Simulation summary

HISS predicts that In2CaSb (P4/mmm, No. 123) (4.5 GPa) (remark: doubtful) has a mean Fermi velocity of 8.064 10⁵ m/s.
r²SCAN predicts that ordered Mg0.5Cd0.5Ag (P4/mmm, No. 123) (remark: doubtful) has a mean Fermi velocity of 12.86 10⁵ m/s.
DFT-LDA gives ordered Hf0.5Zr0.5N (P-6m2, No. 187) (remark: doubtful) a mean Fermi velocity of 4.744 10⁵ m/s.
vdW-DF3-opt1 predicts that AgSbTe2 (Cmmm, No. 65) (in the unit cell of AuSbTe2) (remark: doubtful) has a mean Fermi velocity of 7.981 10⁵ m/s.
r²SCAN gives delta-NbN a mean Fermi velocity of 8.990 10⁵ m/s, a shear modulus (Hill average) of 127.6 GPa, a Young's modulus (Hill average) of 338.5 GPa, an elastic constant C12 of 148.4 GPa, an elastic constant C44 of 74.50 GPa and a transverse speed of sound in a polycrystal of 3.927 km/s. When NbN (Fm-3m) is measured, the shear modulus is 165 GPa (Voigt average of elastic constants measured by neutron scattering), the Young's modulus is 400 GPa (sound velocity), the C12 is 134 GPa (295 K, neutron scattering) and the C44 is 117 GPa (295 K, neutron scattering). When NbN (hexagonal epsilon-NbN, P63/mmc) is measured, the transverse speed of sound is 4.91 km/s (ceramic, 300 K, ultrasonic interferometry).
HSE predicts that MgInSnAs (P4mm) (remark: doubtful) has a mean Fermi velocity of 8.675 10⁵ m/s.
HSE gives Ga2RuIr (Fm-3m) (remark: doubtful) a mean Fermi velocity of 11.86 10⁵ m/s.
r²SCAN predicts that DyNaO2 (R-3m, No. 166) has a mean Fermi velocity of 0.630 10⁵ m/s, a spin polarisation near the Fermi level of -100 % and a largest spin moment on one atom of 4.814 μB.
HSE gives ZrZnPbAl (Pmmm) (remark: doubtful) a mean Fermi velocity of 7.567 10⁵ m/s.
MN15-L gives Ni2RhW (I4/mmm, No. 139) (-1.5% biaxial strain parallel to (100)) a mean Fermi velocity of 3.537 10⁵ m/s.
r²SCAN predicts that HfN (F-43m) (remark: doubtful) has a mean Fermi velocity of 7.868 10⁵ m/s.
r²SCAN gives SnCuAg2 (P3m1, No. 156) (remark: doubtful) a mean Fermi velocity of 9.513 10⁵ m/s.
GGA-PBEsol predicts that B2 AlIr (uniaxial strain ∥ [001]: +1.5%) (remark: doubtful) has a mean Fermi velocity of 4.167 10⁵ m/s.
TPSS gives Ru2MoTi (P4/mmm, No. 123) (-1.6% biaxial strain parallel to (100)) a mean Fermi velocity of 4.191 10⁵ m/s.
r²SCAN gives HgTe (P63/mmc) (at 4 GPa) a mean Fermi velocity of 2.792 10⁵ m/s.
DFT-LDA predicts that AgZnIn2 (R-3m) (+1.2% biaxial strain in the (0001) plane) (remark: doubtful) has a mean Fermi velocity of 9.607 10⁵ m/s.